First-principles data

According to PET-OMAD-S (machine-learned potential), Rb$_{2}$TlCl$_{5}$ (rubidium thallium chloride) [I4mm] has an atomic volume of 33 Å³/atom. At the DFT (r2SCAN) level, defect chalcopyrite HgIn$_{2}$Te$_{4}$ shows an atomic volume of 36 Å³/atom. In the lab, it shows a volume of 33.81 Å³/atom (diffraction). At the DFT (PBEsol) level, Rh$_{8}$Ge (rhodium germanide) [I4/mmm] shows an atomic volume of 14 Å³/atom. According to DFT (r2SCAN), the Fe-Ir-Ga compound FeIr$_{2}$Ga [Fm$\bar{3}$m] (P = 6 GPa) has an atomic volume of 13 Å³/atom. At the DFT (PBEsol) level, VPt4Si5 [P3m1] (+0.8% biaxial strain in the (0001) plane) shows an atomic volume of 16 Å³/atom. According to PET-OMAD-S (machine-learned potential), the Hf-Pd compound Hf$_{5}$Pd [Cmmm] has an atomic volume of 20 Å³/atom. According to PET-OMat-S (machine-learned potential), In$_{2}$Al$_{5}$P$_{5}$Sb$_{2}$ [R3m] (+1.5% uniaxial deformation along [11$\bar{2}$0]) has an atomic volume of 25 Å³/atom. According to DFT (PBEsol), PbTi3O7 [P21/m] (+3% uniaxial strain along [010]) has an atomic volume of 12 Å³/atom.